Calculated properties

rocksalt NaBr (Fm-3m), -1.5% (111) biaxial strain by r²SCAN+D3(BJ) → V/N 25 Å³/atom [measured: unstrained NaBr (Fm-3m): volume = 26.64 Å³/atom (diffraction)]
Zr2SrBaO6 (Amm2), +1.5% (001) biaxial strain by PBEsol → V/N 15 Å³/atom